First-principles data

Q: What does r2SCAN meta-GGA give for CaCuSn3 (space group I4mm)?
A: The volume per atom is 25.1 Å³/atom.

Q: What does r2SCAN meta-GGA give for geikielite (MgTiO3)?
A: The volume per atom is 10.2 Å³/atom.
Experimentally, it has a volume of 10.25 Å³/atom (diffraction).

Task: estimate the r2SCAN meta-GGA result for Mg3HgSe4 (space group P-43m).
Answer: volume per atom 27.0 Å³/atom

Task: estimate the r²SCAN+rVV10 result for CaTeF6 (space group Fm-3m).
Answer: volume per atom 20.1 Å³/atom

Q: What does r²SCANh give for PbMg17Zn18Se18S18 (space group P3m1)?
A: The volume per atom is 23.0 Å³/atom.

Task: estimate the r²SCAN+rVV10 result for Sr2CaO3 (space group P-3m1).
Answer: volume per atom 15.8 Å³/atom

Task: estimate the r²SCAN+rVV10 result for CuGeAsS (space group Pmn2_1).
Answer: volume per atom 19.8 Å³/atom

Task: estimate the r2SCAN meta-GGA result for Sr6YRh(BO3)6 (space group R-3).
Answer: volume per atom 12.3 Å³/atom

Q: What does r²SCAN+rVV10 give for PbZrO4 (space group Cmmm)?
A: The volume per atom is 13.4 Å³/atom.

Task: estimate the r2SCAN meta-GGA result for Ti16ReC8As7 (space group P-6m2).
Answer: volume per atom 13.2 Å³/atom

Task: estimate the r2SCAN meta-GGA result for Hf15VO32 (space group Im-3m).
Answer: volume per atom 10.6 Å³/atom

Q: What does r2SCAN meta-GGA give for PdCuZn3 (space group I4mm)?
A: The volume per atom is 13.4 Å³/atom.